simple cubic silicon, ε$_{biax}$ = -2% in the (111) plane | PET-OMAD-S (machine-learned potential) | volume 15.6 Å³/atom; vs expt.: unstrained Si (Fd-3m): volume 20.02 Å³/atom (diffraction)
Sc$_{2}$InGaSe$_{6}$ [R3], ε$_{biax}$ = +2% in the (0001) plane | r2SCANh | calculated smallest direct gap 1.412 eV
SrPbTi$_{2}$O$_{6}$ [P4/mmm], +2.4% biaxial strain parallel to (001), zero out-of-plane strain | r²SCAN (remark: doubtful) | mean electron effective mass 0.71 m_e
VPtSi [F-43m] | GGA-PBEsol | net magnetic moment 0.33 μB/atom
GdAu$_{2}$Ga$_{2}$ [P4/nmm] | PBE+U | lattice constant a 4.320 Å | lattice constant c 10.92 Å
HfTi$_{3}$Si$_{4}$ [Pmmm] | r²SCAN | formation energy -0.50 eV/atom
HfGeO4 [I-4m2] | MACE-MPA-0 (machine-learned potential) | volume 12.6 Å³/atom; vs expt.: HfGeO4 (I41/a): volume 10.34 Å³/atom (diffraction)
WReSe4 [P-6m2] | LAK | net magnetic moment 0.17 μB/atom
CuMnTe2 [R-3m] | LAK | net magnetic moment 1.01 μB/atom
BaSrTi2O6 [Fm-3m], +1.2% biaxial strain in the (110) plane | CHGNet 0.3.0 (machine-learned potential) | energy relative to the unstrained cell 3.254 meV/atom | mean in-plane stress, positive in tension 3.387 GPa
InAlPSb [Pmm2], uniaxial strain ∥ [001]: -3%, transverse dimensions constant | GGA-PBEsol | lowest optical phonon at the zone centre (negative if imaginary) 58.78 cm⁻¹
GeSSe, sheet, +1.5% biaxial strain in its plane | LAK | energy relative to the unstrained cell 5.874 meV/atom | mean in-plane stress, positive in tension 1.543 N/m
Fe3Ni3C2 [C2], -3% uniaxial strain along [001] | GGA-PBEsol | longest distance from Fe to its first shell of neighbours 1.884 Å | mean transverse strain 1.084 %
SnGe$_{4}$S$_{2}$Se$_{3}$ [R3m], ε$_{biax}$ = +2% in the (10-10) plane | GGA-PBE | energy relative to the unstrained cell 3.417 meV/atom | mean in-plane stress, positive in tension 1.113 GPa
Re$_{2}$SSe$_{3}$, two-dimensional structure | HSE (remark: doubtful: this k-mesh is coarse for a metal) | work function 4.63 eV
InGaO$_{3}$ [R-3] | GGA-PBEsol | hole mass (harmonic mean over directions) 1.661 m_e
Sc$_{2}$PI$_{3}$ [P4/mmm] | MACE-MPA-0 (machine-learned potential) | shear modulus (Hill average) 24.68 GPa | Young's modulus (Hill average) 61.35 GPa | elastic constant C11 77.76 GPa | elastic constant C12 24.72 GPa | elastic constant C13 7.84 GPa | elastic constant C33 124.8 GPa
AgLaNb$_{2}$O$_{7}$ [I-4m2], external pressure of 5 GPa | GGA-PBEsol | lattice constant a 3.850 Å | lattice constant c 20.50 Å | density 5.950 g/cm³ | mean distance to the nearest neighbour 2.009 Å | shortest distance from O to its first shell of neighbours 1.787 Å | longest distance from O to its first shell of neighbours 2.216 Å
L11 NiCu | WC | mean Fermi velocity 3.532 10⁵ m/s | largest spin moment on one atom 0.000 μB
ScAlN$_{2}$ [P3m1] | GGA-PBE | lowest optical phonon at the zone centre (negative if imaginary) 201.8 cm⁻¹ | mean electronic relative permittivity 5.877 | long-wavelength refractive index (mean over directions) 2.424 | birefringence (extraordinary less ordinary index) -0.010
LiCH3O3 [Pna21] | r2SCAN+rVV10 | lowest optical phonon at the zone centre (negative if imaginary) 43.75 cm⁻¹
Al$_{2}$AsSb [P4/mmm] | GGA-PBEsol | density of states within about 0.2 eV of the Fermi level 0.518 states/eV per atom
MnFePdNi$_{5}$ [P4/mmm], ε$_{biax}$ = -1.5% in the (001) plane | PET-OMat-S (machine-learned potential) | energy relative to the unstrained cell 3.398 meV/atom | mean in-plane stress, positive in tension -3.172 GPa
Zr$_{2}$TiMoSe$_{8}$ [P2/m] | rev-vdW-DF2 | density of states within about 0.4 eV of the Fermi level 0.473 states/eV per atom